Formula	Space group	Case	Theory	Remark	Result	experimental value
CoCu	P3m1	-	DFT-PBEsol	-	density of states N(E) averaged over approximately E$_F$ ± 0.2 eV 0.599 states/eV per atom; mean Fermi velocity ⟨v$_F$⟩ 4.286 10⁵ m/s; near-E$_F$ spin polarization -44.84 %; largest local magnetic moment (spin contribution) 1.563 μB; polarization-averaged intraband plasma energy 6.327 eV; basal-plane Drude plasma energy ħω_p 6.730 eV	-
Al$_3$PAs$_2$	Cmc2$_1$	+3% uniaxial strain along [010]	DFT-PBEsol	-	maximum first-shell bond length around phosphorus 2.399 angstrom; average strain perpendicular to the loading direction -0.747 %	-
ZrPtS4	P2/m	-	LDA (VWN)	-	hole effective mass m$_h$* harmonically averaged over directions 0.505 mₑ	-
ordered In$_{0.2}$Al$_{0.8}$Sb	R3m	at 1 GPa	r2SCAN+rVV10	doubtful	effective mass of electrons 0.31 mₑ	-
Cu	Fm-3m	-	vdW-DF-cx	-	single-crystal elastic constant C44 104.5 GPa; Poisson's ratio ν$_H$ in the Hill approximation 0.330; longitudinal wave speed c$_L$ in a polycrystal 5.333 km s⁻¹; transverse elastic wave velocity in the polycrystal 2.684 km s⁻¹; Debye temperature from elastic constants 397.1 K	C44 = 75 GPa (from elastic measurements), Poisson's ratio = 0.33 (fcc, polycrystal), longitudinal speed of sound = 4.76 km/s (polycrystal, 295 K), transverse speed of sound = 2325 m/s (fcc), Debye temperature = 320 K (calorimetric)
NbNiCuAl	P4mm	-	DFT-PBE	-	ab-plane ρ × λ 5.896 10⁻¹⁶ Ω m²; ρ$_0$ × λ (∥ c) 10.35 10⁻¹⁶ Ω m²	-
Sr$_2$Pb$_2$ZrSnTi$_2$O$_{12}$	I4mm	-2% biaxial strain in the (110) plane	CHGNet 0.3.0 (machine-learned potential)	-	ΔE vs. the undeformed cell 7.671 meV per atom; mean in-plane stress σ$_∥$ (positive = tensile) -4.831 GPa	-
Cd$_3$F$_2$Br$_2$Cl$_2$	Fmmm	+0.5% uniaxial strain along [001]	HSE06@PBE	-	calculated direct gap E$_g$,dir 3.336 eV	-
Na$_2$AlBC$_2$	P$\bar{6}$m2	-	RPBE	-	V/N 13.2 Å³ per atom	-
TaVSe$_5$	Pm	-	DFT-PBEsol	-	lowest Γ-point phonon frequency excluding acoustic modes (imaginary reported as negative) 24.74 cm⁻¹	-
TiNb$_3$CN$_3$	P4/mmm	+1% biaxial strain in the (001) plane	DFT-PBEsol	-	V/N 10.5 Å³ per atom	-
Mg$_3$Sc	P6$_3$/mmc	-	PET-MAD-S 1.6 (machine-learned potential)	-	V/N 25.8 Å³ per atom	-